Ta₅Rh (No. 65) by r²SCAN => average volume per atom 17.2 Å³ per atom
Ba₂Sr₂Y₂Cu₆O₁₃ (No. 42) by r²SCAN+U => Sr NQCC (absolute value) 38.6 MHz, highest nuclear quadrupole resonance frequency of strontium 6.07 MHz, Vzz at the Y nucleus -3.43 ×10²¹ V/m², Y quadrupolar asymmetry parameter ηQ 0.16
ScNi2RhB (P4/mmm) by r²SCAN => shortest Ni–B bond length 1.95 angstrom, shortest Rh–B bond length 2.03 angstrom, shortest Sc–Rh bond length 2.76 angstrom
Np₂Be₄AlSi₃ (No. 115) by r²SCAN => Vzz at the Al nucleus -3.59 ×10²¹ V/m², Al quadrupolar asymmetry parameter ηQ 0.00, Al NQCC (absolute value) 12.7 MHz, highest nuclear quadrupole resonance frequency of aluminum 3.82 MHz
ZrAl2B28 (P1) by r²SCAN => average QTAIM charge of Zr 1.73 e, average QTAIM charge of Al 2.24 e, average QTAIM charge of B -0.22 e
TaAlGe (F222) by r²SCAN => Drude plasma energy ħΩ_p 4.55 eV, root-mean-square Fermi velocity 6.45 ×10⁵ m/s, λ × ρ0 16.3 ×10⁻¹⁶ Ω m², minimum plasma frequency 4.45 eV, plasma frequency along the direction where it is highest 4.71 eV, product of resistivity and electron mean free path along the most favourable axis 15.8 ×10⁻¹⁶ Ω m²
NaPO₃NH₃ (No. 173) by r²SCAN => P 3p orbital occupancy per atom 1.2, band center ε_3p − E_VBM of occupied P states -4.69 eV, O 2p orbital occupancy per atom 5.1, band center ε_2p − E_VBM of occupied O states -2.03 eV, N 2p orbital occupancy per atom 4.3, band center ε_2p − E_VBM of occupied N states -6.10 eV
Gd₂O₃ (No. 167) by HSE => theoretical smallest direct band-gap energy Eg,dir 5.81 eV; vs expt.: Gd2O3 (C2/m): optical gap 5.1 eV (roughly, at an unstated temperature, by electron energy-loss spectroscopy, on a thinned polycrystal)